First-principles data

zircon-type LuPO4 (space group I41/amd); LDA; V/N: 11.1 Å3/atom; vs observed: volume = 11.40 Å³/atom (diffraction)
ordered Mo0.75W0.25 (space group Fm-3m, cubic); PBEsol; V/N: 15.4 Å3/atom